DFT results

According to SG4, a Hf-on-Zr substitution in ZrNi2Si2 [I4/mmm] (1/5 substitution) has an energy of substitution of 0.32 eV.

According to MVS, Y5Bi4S [I4/m] has a density of states N(E) averaged over approximately EF ± 0.2 eV of 0.226 states/eV per atom.

At the HSE06+D3(BJ) level, a free-standing 2D crystal of SbSe2 [P-3m1] (thickness of 2 layers) shows a theoretical Eg of 0.00 eV.

According to SG4, HgZn2S2Te [Imm2] (remark: doubtful: the gap is so narrow that the bands may be crossed or inverted) has a theoretical Eg of 0.09 eV.

At the HISS level, a (110) slab of Ca3ZrPd4 [P4/mmm] (12.0-Å-thick slab) (remark: doubtful) shows a density of states N(E) averaged over approximately EF ± 0.2 eV of 0.432 states/eV per atom.

According to vdW-DF-C09, a (101)-cut slab of MgZr2Au3 (thickness ≈ 12 Å, indexed as {301} in the underlying tetragonal cell) has a density of states N(E) averaged over approximately EF ± 0.2 eV of 0.823 states/eV per atom.

According to DFT-r2SCAN, a Be-on-Si substitution in CrB-type scandium monosilicide [Cmcm] (doped with 8.33% beryllium) has a density of states N(E) averaged over approximately EF ± 0.4 eV of 0.515 states/eV per atom.

According to DFT-PBEsol, beta-gallium(III) selenide [Cc] has a volume per atom of 24.5 A^3/atom. Experimentally, Ga2Se3 (Cc) has a volume of 24.56 Å³/atom (diffraction).

According to DFT-HSE06, Au2Ag4In3Sn [Amm2] has a theoretical Eg of 0.00 eV.

According to DFT-HSE06, a (100) slab of TiTaSb [I4/mmm] (6.0-Å-thick slab) has a theoretical Eg of 0.00 eV.

At the DFT-HSE06 level, Li2Ba2PSb [P-6m2] shows a volume per atom of 28.5 A^3/atom.

According to DFT-PBEsol, a (110) slab of Rh5InAl4 [P4/mmm] (8.4-Å-thick slab) has a WF of 4.78 eV.

According to DFT-r2SCAN, a neutral Mn vacancy in CrMnRuSb [F-43m] (32-atom cell) has a density of states N(E) averaged over approximately EF ± 0.4 eV of 0.363 states/eV per atom, an electron spin polarization in an energy window around EF of 70.54 %, a total magnetization of the cell of 57.07 μ_B and a largest local spin magnetic moment μ_spin of 4.067 μ_B.

According to DFT-HSE06, a Zr-on-Ca substitution in CaFePN [P4/nmm] (1/8 substitution) has a density of states N(E) averaged over approximately EF ± 0.4 eV of 0.188 states/eV per atom.

According to SevenNet-l3i5 (machine-learned potential), a S-on-O substitution (site 3 of 4) in BaGa4O7 [C2/c] (1/14 substitution) has an energy of substitution of 2.22 eV.

At the PBEsol+U level, a neutral Mn vacancy in Na2MnNiO4 [P2/m] (32 atoms/cell) shows a total magnetization of the cell of 13 μ_B and a largest local spin magnetic moment μ_spin of 3.029 μ_B.

At the DFT-HSE06 level, a Ga-on-B substitution in Sc2Rh5ZnB2 [P4/mbm] (1/8 substitution) shows a density of states N(E) averaged over approximately EF ± 0.4 eV of 0.287 states/eV per atom.

At the DFT-r2SCAN level, a (001) film of BaSr (about 10 Å thick, with Eu for the outermost Sr) shows a density of states N(E) averaged over approximately EF ± 0.2 eV of 1.198 states/eV per atom, an electron spin polarization in an energy window around EF of 9.19 % and a largest local spin magnetic moment μ_spin of 7.234 μ_B.

According to DFT-HSE06, a (110) slab of Mn2FeGe [F-43m] (8.0-Å-thick slab) has a theoretical Eg of 0.00 eV.

At the PET-OMAD-S (machine-learned potential) level, an Al-on-Zn substitution (site 2 of 4) in Cd2Zn4STe5 [P1] (1/8 substitution) shows an energy of substitution of 0.39 eV.

At the DFT-r2SCAN level, a (101) slab of Sc4Zn [I4/mmm] (9.6-Å-thick slab) shows a mean nearest-neighbor separation of 2.920 Å, a film thickness t from the outermost nuclear positions of 8.652 Å and a shortest interatomic distance of 2.825 Å.

At the DFT-HSE06 level, MgZn2O3 [I4/mmm] shows a theoretical widest band gap in the vicinity of the Fermi level of 3.354 eV and a theoretical HOMO-LUMO gap of 3.354 eV. Experimentally, MgZn2O3 (alloy, P63mc) has a band gap of 3.99 eV (film, optical transmission).

At the DFT-r2SCAN level, a Bi-on-As substitution in La2Pt3As [Fmmm] (1/6 substitution) shows a cell length a of 8.076 Å, a cell length b of 8.912 Å, a cell length c of 15.44 Å, a ⟨dNN⟩ (dopant site, 3-fold coordination) of 2.703 Å and a volume change per atom of 1.590 %.

At the mBEEF level, the (010) surface of CdZn4Se3Te2 [Imm2] (8.4 Å film) shows an IP of 5.45 eV.